Task: estimate the rev-vdW-DF2 result for monoclinic AcBiOS<sub>2</sub> (space group C2/m, #12).
Answer: calculated band gap 0.75 eV

Q: What does r2SCAN give for KYO2 (space group R-3m) (temperature: 300)?
A: The max. principal κ<sub>L</sub> (300 K, BTE, r2SCAN) is 10.94 W/(m·K), the lattice contribution to the thermal conductivity at 300 K (directional average, single isotope per element, r2SCAN + BTE) is 8.90 W/(m·K), the four-phonon (4ph) share of scattering among the phonons responsible for heat transport at 300 K from the Peierls–Boltzmann equation in r2SCAN is 9 % and the phonon MFP at 50% of cumulative κ<sub>L</sub> at 300 K from the Boltzmann transport equation with r2SCAN is 18.8 nm.

Task: estimate the PBE result for NbTc2Si (space group Fm-3m).
Answer: formation energy per atom -0.43 eV atom⁻¹

Q: What does r2SCAN give for CdSc<sub>2</sub>S<sub>4</sub> thiospinel (temperature: 300, grain: 50)?
A: The four-phonon (4ph) share of scattering among the phonons responsible for heat transport at 300 K from the Peierls–Boltzmann equation in r2SCAN is 7 %, the phonon MFP at 50% of cumulative κ<sub>L</sub> at 300 K from the Boltzmann transport equation with r2SCAN is 112.0 nm and the bulk-normalised phonon thermal conductivity κ<sub>ph</sub>/κ<sub>ph</sub>,bulk at grain size d = 50 nm and T = 300 K (r2SCAN) is 43 %.

Task: estimate the r2SCAN result for tetragonal LiLaSbAs (space group P4/nmm, #129).
Answer: net magnetic moment μ 0.00 μB per atom

Q: What does r2SCAN give for CaGeO<sub>3</sub> perovskite (space group Pnma, #62)?
A: The electronic part of the relative permittivity (ε<sub>el</sub>) is 4.08, the lowest optical phonon frequency at Γ is 150 cm⁻¹, the ω<sub>max</sub>(Γ) with LO–TO splitting is 793 cm⁻¹ and the mean polar phonon frequency is 270 cm⁻¹.

Task: estimate the Boltzmann equation in PBEsol result for β-PtO<sub>2</sub> (space group Pnnm, #58).
Answer: directionally averaged lattice thermal conductivity κ<sub>l</sub> at 300 K from the phonon BTE with PBEsol force constants 135.98 W/(m·K)

Q: What does a calculation of effective masses (r2SCAN on HSE06+D3's structure, without spin-orbit coupling) give for GaSeBr (space group R3m)?
A: The direction-averaged hole mass is 1.31 mₑ, the electron density-of-states effective mass is 0.20 mₑ, the smallest principal value of the conduction-band effective mass tensor is 0.16 mₑ, the heaviest principal electron mass is 0.37 mₑ, the vertical energy gap from the conduction band edge to the next band up is 3.49 eV and the valence-band DOS effective mass is 3.42 mₑ.

Q: What does r2SCAN give for cubic Na<sub>4</sub>Al<sub>3</sub>Ge<sub>3</sub>O<sub>12</sub>I (space group P-43n, #218)?
A: The volume per atom is 16.8 A^3/atom.
As measured, it has a volume of 16.79 Å³/atom (diffraction).

Task: estimate the PBEsol result for tetragonal Pd<sub>5</sub>Cd<sub>4</sub>Si (space group P4/mmm, #123).
Answer: mass density 10.53 g/cc and D(E<sub>F</sub>) 0.29 per eV per atom

Q: What does HSE06+D3 give for trigonal Cd<sub>3</sub>IBr<sub>5</sub> (space group P31m, #157)?
A: The calculated min. direct gap is 4.01 eV, the mass density is 5.46 g/cc and the decomposition energy (negative if stable) is 4 meV/atom.

Q: What does r2SCAN, averaged at 300 K give for MnGeP2 (space group I-42d)?
A: The direction-averaged hole mass is 1.20 mₑ.